Computed values

monoclinic yttrium scandium nitride YScN₂ [C2], neutral vacancy on the Sc sublattice (VSc) (site 3 of 3), 36-atom simulation cell; BLYP (remark: doubtful: the moment doesn't fit the electron count, so bands are partly filled on this k-mesh); computed width of the largest electronic gap close to EF 0.524 eV; computed energy of the lowest unoccupied state relative to the highest occupied state 0.000 eV
In2Se, (001) film, about 9 Å thick, with Tl for the outermost In; DFT (r2SCAN); vacuum work function 3.2 eV
orthorhombic silver gallium telluride AgGaTe₂ [Pmn2₁]; SCAN+rVV10; electronic DOS in a window of about ±0.4 eV centered on the Fermi energy 0.114 states/eV per atom
tetragonal Pt-Pb compound PtPb₂(100) slab [I4/mcm], 7.0 Å thick film; r²SCAN+SOC; vacuum work function 3.6 eV
KMnF3 [I4/mcm]; AM05; maximum local spin moment 4.506 μ_B [expt.: KMnF3 (Pnma): ordered moment = 4.8 μB (for Mn, give or take 0.2, at 10 K, by neutron diffraction, on a powder)]
tetragonal Mn-Al compound Mn₂Al [I4/mmm], Co-for-Mn substitution (CoMn), 1/18 substitution; DFT (r2SCAN); substitution energy 0.1 eV
tetragonal calcium tin phosphide Ca₄SnP [P4/mmm], Bi-for-Sn substitution (BiSn), 1/4 substitution; DFT (r2SCAN); electronic DOS in a window of about ±0.4 eV centered on the Fermi energy 0.371 states/eV per atom
Hf2ZrPd4Si4 [Immm]; DFT (PBEsol); formation energy per atom -1.0 eV/atom
trigonal Sc-Cu-Sn compound Sc₃Cu₄Sn₂ [P31m], neutral Sn-on-Sc antisite (SnSc), 27-atom simulation cell; DFT (PBEsol); electronic DOS in a window of about ±0.4 eV centered on the Fermi energy 0.545 states/eV per atom
orthorhombic lanthanum iron aluminum oxide LaFe₂AlO₆(100) slab [Imm2], 5.6 Å thick film; DFT (r2SCAN); surface energy per unit area 1.0 J/m²
orthorhombic calcium vanadium oxide CaV₂O₅ [Pmmn], Sb-for-Ca substitution (Sb_{Ca}), 1/4 substitution; SOGGA (remark: doubtful); cell spin magnetic moment 0.009 μ_B; maximum local spin moment 1.073 μ_B
CdHgSSe [Pm]; DFT (r2SCAN); cell parameter a 6.954 Å; length of lattice vector b 4.267 Å; lattice parameter c 7.391 Å